Task: estimate the DFT-PBEsol result for CrHg₆ (space group Fm3̄m, cubic).
Answer: cell volume per atom 22.6 Å3/atom

Task: estimate the DFT-PBEsol result for rutile MnF₂ (space group P4₂/mnm, tetragonal).
Answer: cell volume per atom 13.1 Å3/atom
Experiment gives it a volume of 13.10 Å³/atom (diffraction).

Task: estimate the PBE+D4 result for B1 MgSe ((111) in-plane biaxial strain of -1.2%).
Answer: cell volume per atom 20.3 Å3/atom

Q: What does DFT-PBE give for MgAu₂SnS₄ (space group I4̄, tetragonal)?
A: The cell volume per atom is 24.2 Å3/atom.